WC predicts that ScGaAl2N4 (Pmm2) (remark: doubtful) has a hole effective mass m$_h$* harmonically averaged over directions of 2.041 m_0.
SevenNet-l3i5 (machine-learned potential) gives Mg$_3$ZnGe$_2$O$_8$ (No. 166) a shear modulus (VRH average) of 84.78 GPa, a VRH-averaged elastic modulus E of 216.0 GPa, a frequency of the highest optical mode at Γ in the computed cell of 707.7 cm-1, a ΔH$_{mix}$ relative to Mg$_2$GeO$_4$ (Fd$\bar{3}$m) and Zn$_2$GeO$_4$ (Fd$\bar{3}$m) of -2.361 meV per atom, a Poisson's ratio from the Hill-averaged bulk and shear moduli of 0.274 and a v$_L$ (polycrystal) of 7.650 km s⁻¹.
GFN1-xTB (tight binding) gives Cu2ZnI4 (I-42m) a hole effective mass m$_h$* harmonically averaged over directions of 1.028 m_0, a shear modulus (VRH average) of 11.78 GPa, a VRH-averaged elastic modulus E of 29.48 GPa, a C$_{11}$ of 28.62 GPa and a C$_{12}$ of 14.83 GPa.
DFT-r2SCAN gives CrRu$_2$Zn (No. 225) (at 10 GPa) a minimum optical phonon frequency ω$_{min}$ at the Γ point (imaginary modes negative) of 105.9 cm-1.
DFT-PBEsol gives NaBO$_2$ (sodium metaborate) (No. 122) (on the lattice of AgBO2) a calculated bandgap energy of 5.5 eV.
DFT-PBEsol predicts that InAl2PAs2 (Cm) has a shear modulus (VRH average) of 36.62 GPa, a VRH-averaged elastic modulus E of 93.70 GPa, a Poisson's ratio from the Hill-averaged bulk and shear moduli of 0.279, a Vickers hardness predicted by an empirical model of 5.530 GPa and a v$_L$ (polycrystal) of 5.395 km s⁻¹.
SCAN gives Zr$_3$NiAgCuAl$_3$ (No. 174) (remark: doubtful: it includes the strain energy of another functional's geometry) an enthalpy of formation of -0.6 eV atom⁻¹.
DFT-PBEsol predicts that Zr$_2$NbMo$_5$ (No. 12) has a Θ$_D$ (elastic) of 344.8 K.
M06 gives Ga$_2$Al$_3$Sb$_5$ (No. 119) a calculated minimum direct band gap of 1.646 eV.
HSEsol+SOC predicts that TiW$_2$C$_2$ (No. 71) (on the lattice of TiNb2C2) has a density of states N(E) averaged over approximately E$_F$ ± 0.2 eV of 0.362 states/eV per atom.
DFT-HSE06 gives cubic cadmium selenide (No. 216) (-1.6% uniaxial strain along [111]) a calculated minimum direct band gap of 1.460 eV. As measured, unstrained CdSe (sphalerite, F-43m) has a band gap of 1.7 eV (300 K, direct).
DFT-r2SCAN gives LaNiSb (P63/mmc) a unit-cell edge length a of 4.398 angstrom, a unit cell dimension c of 8.535 angstrom, a ρ of 7.420 g/cm^3 and a mean nearest-neighbour distance of 2.798 angstrom. Experiment gives LaNiSb (P63/mmc) a = 4.406, c = 8.396 Å (X-ray powder diffraction).
vdW-DF3-opt1 predicts that PbTiO$_3$ (lead titanate) (No. 221) (on the lattice of PbWO3) has a minimum optical phonon frequency ω$_{min}$ at the Γ point (imaginary modes negative) of -209.9 cm-1.
DFT-HSE06 gives Sc$_2$Ru$_3$Ni (No. 166) (remark: doubtful: it includes the strain energy of another functional's geometry) an enthalpy of formation of -0.5 eV atom⁻¹.
rSCAN predicts that BaMg$_2$Au$_2$ (No. 139) (remark: doubtful: it includes the strain energy of another functional's geometry) has an enthalpy of formation of -0.7 eV atom⁻¹.
BEEF-vdW predicts that La2Pd2ZnHgGa4 (C222) has a V/N of 21 Å^3/atom.
r²SCAN+D3(BJ) predicts that Cd$_2$AsI (No. 122) has an electron effective mass of 0.11 m_0.
DFT (LDA) predicts that LaY$_2$Cd (No. 123) has a V/N of 27 Å^3/atom.
optPBE-vdW predicts that NiCN2 (P-6m2) has a largest single-site spin moment (m$_{max}$) of 1.247 μB.
DFT-PBEsol predicts that In$_4$NAs$_3$ (No. 38) (-2.25% biaxial strain in the (001) plane) has a V/N of 24 Å^3/atom.
DFT-PBEsol predicts that Ge$_5$S$_4$Se (No. 12) has a V/N of 20 Å^3/atom.
OFR2 gives ScPt$_2$Sn (No. 123) a V/N of 18 Å^3/atom. Experiment gives ScPt2Sn (Fm-3m) a volume of 17.28 Å³/atom (diffraction).
DFT-r2SCAN gives Ge$_5$C$_3$ (No. 115) a density of states N(E) averaged over approximately E$_F$ ± 0.2 eV of 0.225 states/eV per atom.
DFT-HSE06 predicts that Zn$_4$SSe$_3$ (No. 156) (at 6 GPa) has a calculated bandgap energy of 2.8 eV.
DFT-HSE06 gives chalcopyrite copper gallium diselenide (No. 122) (-1.6% uniaxial strain along [100]) (remark: without LO-TO splitting) a highest Γ-point phonon frequency of 250 cm-1. As measured, unstrained CuGaSe2 (chalcopyrite, I-42d) has a highest zone-centre phonon of 273 cm⁻¹ (single crystal, E mode, Raman).
DFT-HSE06 predicts that HfTiNbSn (No. 99) (remark: without LO-TO splitting) has a highest Γ-point phonon frequency of 259 cm-1.
HSE06+BSE predicts that LiSrTlCl6 (P312) has an E$_b$^exc of the direct-exciton ground state of 1.224 eV and a spectral position of the lowest-energy bright exciton of 1.955 eV.
DFT (LDA) predicts that ZrCl4 (I-42m) (at 4 GPa) has a V/N of 23 Å^3/atom. Measurements on ZrCl4 (P2/c) at ambient pressure find a volume of 27.82 Å³/atom (diffraction).
DFT-r2SCAN gives AgSO3 (P21/m) a V/N of 13 Å^3/atom.
vdW-DF3-opt1 predicts that Be$_3$ZnSe$_4$ (No. 215) (at 5 GPa) has a minimum optical phonon frequency ω$_{min}$ at the Γ point (imaginary modes negative) of 95.67 cm-1.
DFT-r2SCAN gives Cs2BrClF4 (P2/m) a hole effective mass m$_h$* harmonically averaged over directions of 3.797 m_0, a frequency of the highest optical mode at Γ in the computed cell of 448.9 cm-1 and a ΔH$_{mix}$ relative to CsClF$_2$ (Pnnm) and CsBrF$_2$ (Pnnm) of 0.784 meV per atom.
DFT-PBEsol gives InMnP (No. 129) (on the lattice of MgMnP) a minimum optical phonon frequency ω$_{min}$ at the Γ point (imaginary modes negative) of -82.21 cm-1.